Calculated properties

Compound; Space group; Case; Theory; Computed VBM–CBM gap [eV]; expt.
LaAl; Pm-3m; at the lattice parameters of YAl; HSEsol; 0.00; unstrained LaAl (Cmcm): band gap 0 eV (a metal, no gap)
Cs2NaGaBr6; Fm-3m; -; hybrid DFT (HSE06); 2.72; -